Simulation summary

## Fe3Pt12Al (space group P4/mmm), under biaxial strain of +1.5% in the (001) plane
HISS results
calculated energy band gap: 0.00 eV

## Sb2O3 (antimony sesquioxide) (space group P21/m)
LDA (VWN) results
calculated energy band gap: 2.88 eV
experiment: Sb2O3 (phase not stated): band gap 4.2 eV

## C24H28N2O4 (space group C2/c), under 1 GPa pressure
SCAN0 results
calculated energy band gap: 3.10 eV

## FeAl (iron monoaluminide) (space group Pm-3m), under uniaxial strain of +2% in the [110] direction
HSE06 hybrid DFT results
calculated energy band gap: 0.00 eV
experiment: unstrained FeAl (Pm-3m): band gap 0 eV (metallic, no gap)